Task: estimate the PBEsol+SOC result for CoNiAgAl [Pmm2].
Answer: density of states within about 0.2 eV of the Fermi level 1.048 states/eV per atom, largest spin moment on one atom 0.997 μB and largest orbital moment on one atom, in size 0.069 μB

Task: estimate the r²SCAN+rVV10 result for Ni2Ag2SnSb [P4mm].
Answer: volume 16.8 Å³ per atom

Q: What does rVV10 give for CaPb2Br5Cl [Cm] (remark: doubtful)?
A: The hole mass (harmonic mean over directions) is 2.760 m_e.

Q: What does WC give for Ga4PAs2Sb [I-4]?
A: The formation energy is -0.26 eV per atom.

Q: What does DFT-PBEsol give for CaAu2InS4 [I-42m]?
A: The calculated band gap is 0.00 eV.

Task: estimate the DFT-HSE06 result for GaAlB3N5 [R3m] (+1.5% biaxial strain in the (0001) plane).
Answer: calculated smallest direct gap 5.037 eV, energy relative to the unstrained cell 6.976 meV/atom and mean in-plane stress, positive in tension 9.305 GPa

Q: What does SevenNet-0 (machine-learned potential) give for Sn3PO4F3 [R3]?
A: The volume is 18.9 Å³ per atom.
As measured, Sn3PO4F3 (R3) has a volume of 17.34 Å³/atom (diffraction).

Q: What does r²SCAN0 give for Ag3ScIn2Te6 [C2]?
A: The calculated smallest direct gap is 2.188 eV.

Q: What does optB88-vdW give for Sr2PtCu [R3m]?
A: The volume is 31.1 Å³ per atom.

Task: estimate the DFT-PBEsol result for CdSnS2 [C2/m] (under biaxial strain of +2.4% in the (001) plane).
Answer: volume 22.2 Å³ per atom

Q: What does PET-OMAD-S (machine-learned potential) give for LaInS2 [Amm2]?
A: The formation energy is -1.42 eV per atom.

Q: What does DFT (LDA) give for SrCa3Rh [Pm-3m]?
A: The formation energy is -0.20 eV per atom.

Q: What does DFT (LDA) give for ZrSn3O8 [Pmmm]?
A: The calculated band gap is 1.29 eV.

Q: What does DFT-HSE06 give for Pt2InGa [P4/mmm] (remark: without LO-TO splitting)?
A: The highest zone-center phonon frequency is 183 cm⁻¹.

Task: estimate the Stillinger-Weber (force field) result for Cd3Hg3Se2Te2S2 [Cm].
Answer: shear modulus (Hill average) 22.81 GPa, Young's modulus (Hill average) 59.65 GPa, highest zone-centre vibration of the computed cell 342.8 cm⁻¹, energy of mixing from Cd3Hg3Se2Te4 and Cd3Hg3Se2S4 in the Cm structure 10.76 meV/atom, Poisson's ratio (Hill average) 0.308 and longitudinal speed of sound in a polycrystal 3.465 km/s

Q: What does DFT-PBEsol give for Ru3Ga [Fm-3m]?
A: The formation energy is 0.13 eV per atom.

Task: estimate the DFT-PBEsol result for CoNi2In3 [P4/mmm].
Answer: density of states within about 0.2 eV of the Fermi level 0.547 states/eV per atom, spin polarisation near the Fermi level 0.58 %, shear modulus (Hill average) 50.65 GPa, Young's modulus (Hill average) 135.8 GPa, elastic constant C11 179.3 GPa and elastic constant C12 119.5 GPa

Q: What does DFT-PBEsol give for Rb2MgZnSTe2 [Cm]?
A: The volume is 31.8 Å³ per atom.

Q: What does TASK give for MgHg2Zn2Se5 [I-4m2]?
A: The mean electron effective mass is 0.14 electron masses.

Task: estimate the DFT (LDA) result for YAg2GaSi [Cmcm].
Answer: density of states within about 0.4 eV of the Fermi level 0.346 states/eV per atom

Q: What does DFT-PBEsol give for Hf4Au4InGa3 [P-43m]?
A: The volume is 20.3 Å³ per atom.

Task: estimate the DFT-PBEsol result for ZrPbTe [P4/nmm].
Answer: density of states within about 0.2 eV of the Fermi level 0.306 states/eV per atom, shear modulus (Hill average) 47.01 GPa, Young's modulus (Hill average) 119.1 GPa, elastic constant C11 130.9 GPa, elastic constant C12 81.64 GPa and elastic constant C13 41.66 GPa

Task: estimate the GW (G0W0 from PBE) result for AlB2PAs2 [Imm2] (+1% strain applied along the [010] axis).
Answer: calculated smallest direct gap 1.894 eV

Q: What does DFT-r2SCAN give for ZrPtPdZn [Imm2] (fixed ZrPtNiZn cell)?
A: The density of states within about 0.2 eV of the Fermi level is 0.528 states/eV per atom and the mean Fermi velocity is 5.116 10⁵ m/s.

Task: estimate the rigid-ion Morse (force field) result for LiNbO3-type MgTiO3 [R3c] (+1% strain applied along the [11-20] axis).
Answer: volume 10.3 Å³ per atom
As measured, unstrained MgTiO3 (R-3) has a volume of 10.25 Å³/atom (diffraction).

Task: estimate the HISS result for Al7P2As3Sb2 [R3m].
Answer: mean electron effective mass 0.33 electron masses

Task: estimate the DFT-PBEsol result for Y2Sc2O [P4/mmm].
Answer: volume 20.8 Å³ per atom

Task: estimate the MACE-MPA-0 (machine-learned potential) result for HfFeIrTl [F-43m] (remark: without LO-TO splitting).
Answer: highest zone-center phonon frequency 150 cm⁻¹

Task: estimate the DFT-HSE06 result for Au5InSb [P4/mmm].
Answer: density of states within about 0.2 eV of the Fermi level 0.315 states/eV per atom

Q: What does DFT-PBEsol give for Cu2CdSiTe3S [Cm]?
A: The formation energy is -0.22 eV per atom.

Q: What does rSCAN give for Y2CuAu [Fm-3m]?
A: The calculated band gap is 0.00 eV.

Q: What does rSCAN give for Ti3Sn [Pm-3m] (remark: doubtful)?
A: The mean Fermi velocity is 1.890 10⁵ m/s.